First-principles data

trirutile MgBi2O6, +2% [001] uniaxial strain
functional: optB88-vdW
average volume per atom: 13.5 A^3/atom

dolomite-type SrMgC2O6, +2% (0001) biaxial strain
functional: r2SCAN meta-GGA
min. optical phonon freq. at Γ (imag. as negative): 87.18 1/cm
average electronic part of the relative permittivity: 2.611
long-wavelength refractive index n_∞ averaged over polarisation directions: 1.616
Δn (n_e − n_o): -0.176

tetragonal Ag2Rh5 (I4/mmm), +1% [001] uniaxial strain
functional: r2SCAN-L
calculated electronic band gap: 0.00 eV

orthorhombic In2Al3As3Sb2 (Imm2)
functional: r2SCAN meta-GGA
average volume per atom: 27.5 A^3/atom

monoclinic CsHTe3 (P21)
functional: r2SCAN+SOC
average volume per atom: 40.9 A^3/atom

rhombohedral KTlPb2Cl6 (R3)
functional: DFT-LDA
remark: doubtful: it relaxed to a cell whose proportions differ from the given one's by over 8%
average volume per atom: 29.9 A^3/atom

BaPdZn2 (R-3m)
functional: r2SCAN meta-GGA
electronic density of states near the Fermi level (within about 0.2 eV): 0.573 states/eV per atom
average band velocity magnitude at E_F: 5.097 10⁵ m/s
isotropically averaged Drude plasma energy: 4.746 eV
in-plane Drude plasma frequency: 5.519 eV
Drude plasma energy ħω_p along the c axis: 2.577 eV
⟨ρλ⟩ (orientational average): 15.43 10⁻¹⁶ Ω m²

anti-CdI2-type Ta2C
functional: vdW-DF-C09
electronic density of states near the Fermi level (within about 0.2 eV): 0.241 states/eV per atom

orthorhombic MgZn2Se2Te (Imm2)
functional: r2SCAN meta-GGA
remark: without LO-TO splitting
ω_max(Γ): 281 1/cm

cubic K3SbTe4 (I-43m)
functional: SCAN+rVV10
average electron effective mass: 0.40 m_0

trigonal Mg3Cd3S4Te2 (P3m1), at the lattice parameters of Mg3Zn3S4Te2
functional: DFT-LDA
calculated electronic band gap: 0.38 eV

cubic Ag7Al (Fm-3m)
functional: DFT-LDA
electronic density of states near the Fermi level (within about 0.2 eV): 0.232 states/eV per atom

tetragonal LaZn3Si (I4mm)
functional: PET-OMat-S (machine-learned potential)
average volume per atom: 19.1 A^3/atom

zinc-blende CdS (F-43m), +2% uniaxial strain along [110]
functional: HSE06 hybrid DFT
calculated smallest valence-to-conduction band gap at the same k-point: 1.832 eV
experimental value: unstrained CdS (zincblende, F-43m): band gap = 2.53 eV (0 K, direct)

Al2PtPd (P4/mmm)
functional: DFT (PBEsol)
bulk modulus B_0: 185 GPa

orthorhombic ScAl3N4 (Amm2), -1% (010) biaxial strain
functional: PET-MAD-S 1.6 (machine-learned potential)
directionally averaged lattice thermal conductivity κ_L at 300 K: 93.77 W/m-K
isotropic average of the lattice thermal conductivity tensor at 300 K in the absence of isotopic disorder: 93.84 W/m-K

tetragonal RhCu4Al5 (P4/mmm)
functional: DFT (PBEsol)
bulk modulus B_0: 141 GPa

orthorhombic Ga2AlN3 (Imm2), +2% (001) biaxial strain
functional: PET-OMAD-S (machine-learned potential)
strain energy per atom: 6.785 meV per atom
average in-plane stress (tensile positive): 4.785 GPa

Lu2O2S (P63/mmc)
functional: DFT (PBEsol)
bulk modulus B_0: 136 GPa

tetragonal Ca2Au2SeTeF2 (P4mm)
functional: HSE06 hybrid DFT
calculated smallest valence-to-conduction band gap at the same k-point: 1.118 eV
direction-averaged hole mass m_h (harmonic mean): 0.746 m_0

tetragonal Hf2WN3 (I4/mmm)
functional: HSE06 hybrid DFT
calculated electronic band gap: 0.00 eV

monoclinic In5P3AsSb (Cm)
functional: DFT (PBEsol)
G_VRH: 28.05 GPa
modulus of elasticity (Hill average): 72.53 GPa
Poisson's ratio (Hill): 0.293
theoretical Vickers hardness (H_v, empirical model): 4.236 GPa
longitudinal wave velocity of the polycrystalline aggregate: 4.291 km s⁻¹
transverse sound velocity v_t of the polycrystalline aggregate: 2.323 km s⁻¹

BaSrCuO2Se (I4/mmm)
functional: HSE06 hybrid DFT
electronic density of states near the Fermi level (within about 0.4 eV): 0.218 states/eV per atom
alloy formation enthalpy from the P4/mmm parent compounds Ba2CuO2Se and Sr2CuO2Se: 14.59 meV per atom

SrTiNb2O8 (C2/m)
functional: HSE12s
average electron effective mass: 1.19 m_0

tetragonal Fe7Ga (I4/mmm), +3% (110) biaxial strain
functional: HSE06 hybrid DFT
magnetization M: 2.54 μ_B/atom

Mg2Rh (I4/mcm)
functional: DFT-LDA
calculated electronic band gap: 0.00 eV

orthorhombic Sr2Bi2O7 (Imma), -0.5% (010) biaxial strain
functional: MACE-MPA-0 (machine-learned potential)
remark: without LO-TO splitting
ω_max(Γ): 643 1/cm

tetragonal Hf2Ge (I4/mcm), [001], [110] shear strain component = +3%
functional: r2SCAN+rVV10
calculated electronic band gap: 0.00 eV
experimental value: unstrained Hf2Ge (I4/mcm): band gap = 0 eV (metallic, no gap)

trigonal PdAu2InSb (P3m1), at the lattice parameters of PdNi2InSb
functional: DFT (PBEsol)
min. optical phonon freq. at Γ (imag. as negative): 100.1 1/cm

monoclinic InGa5Te3Se3 (Cm), -2% [010] uniaxial strain
functional: rVV10
calculated electronic band gap: 0.55 eV

rhombohedral SrIrCuZn (R3m)
functional: r2SCAN meta-GGA
ΔE_f: -0.25 eV per atom

triclinic Ba4Sn2SeS7 (P1)
functional: PBEsol+D3(BJ)
remark: doubtful: it includes the strain energy of another functional's geometry
ΔE_f: -1.55 eV per atom